Calculations on Au$_{2}$Ag [No. 194] (on the lattice of Au2Cu) with DFT-PBEsol yield a theoretical E$_{gap}$ of 0.00 eV.
When K0.5Bi0.5TiO3 (alloy, P4mm) at ambient pressure is measured, the optical gap is 3.01 eV (ceramic, direct-gap Tauc plot, UV-visible Tauc plot). Calculations on KBiTi2O6 [P4/mmm] (at 10 GPa) with GW (G0W0@PBEsol) yield a theoretical E$_{gap}$ of 3.49 eV.
With DFT-PBE, we obtain for VTi3Si2Ge2 [Pm] (on the lattice of HfTi3Si2Ge2) a theoretical E$_{gap}$ of 0.00 eV.
When unstrained SrTiO3 (Pm-3m) is measured, the band gap is 3.2 eV (298 K). Calculations on cubic strontium titanate (-1.2% uniaxial strain along [111]) with GW (G0W0@PBEsol) yield a theoretical E$_{gap}$ of 3.40 eV.
With r²SCAN0, we obtain for Ga$_{2}$NCl [No. 187] a theoretical E$_{gap}$ of 1.58 eV.
With PBE+U, we obtain for PZT 50/50 [No. 99] a theoretical E$_{gap}$ of 2.50 eV.
Calculations on KSc$_{2}$CuO$_{4}$ [No. 12] (at 4 GPa) with rVV10 yield a theoretical E$_{gap}$ of 2.71 eV.
Calculations on a two-dimensional (2D) nanosheet of CaGeSe$_{3}$ with DFT (r2SCAN) yield a theoretical E$_{gap}$ of 0.00 eV.
With RPBE, we obtain for PbGeSSe [Pmn21] (on the lattice of SnGeSSe) a theoretical E$_{gap}$ of 0.74 eV.
Calculations on SiGe$_{5}$N$_{8}$ [No. 6] (+0.75% uniaxial strain along [001]) with PBE+D2 yield a theoretical E$_{gap}$ of 2.54 eV.
Experimentally, BaCo2As2 (I4/mmm) has a band gap of 0 eV (a metal, no gap). Calculations on ThCr2Si2-type BaCo$_{2}$As$_{2}$ (no spin) with DFT-PBEsol yield a theoretical E$_{gap}$ of 0.00 eV.
Calculations on palladium(II) bromide [No. 166] with LDA (VWN) yield a theoretical E$_{gap}$ of 0.00 eV.
Calculations on HZO [No. 14] with HSE06@PBE yield a theoretical E$_{gap}$ of 5.69 eV.
With optB88-vdW, we obtain for Cr3Te4 [C2/m] (spins alternating (010) planes) a theoretical E$_{gap}$ of 0.00 eV.
Calculations on PtPdNi$_{2}$Si$_{4}$ [No. 6] (-1.2% biaxial strain in the (001) plane) with DFT (r2SCAN) yield a theoretical E$_{gap}$ of 0.00 eV.
With DFT-PBE, we obtain for PbHfO$_{2}$S [No. 123] (at 9 GPa) a theoretical E$_{gap}$ of 1.39 eV.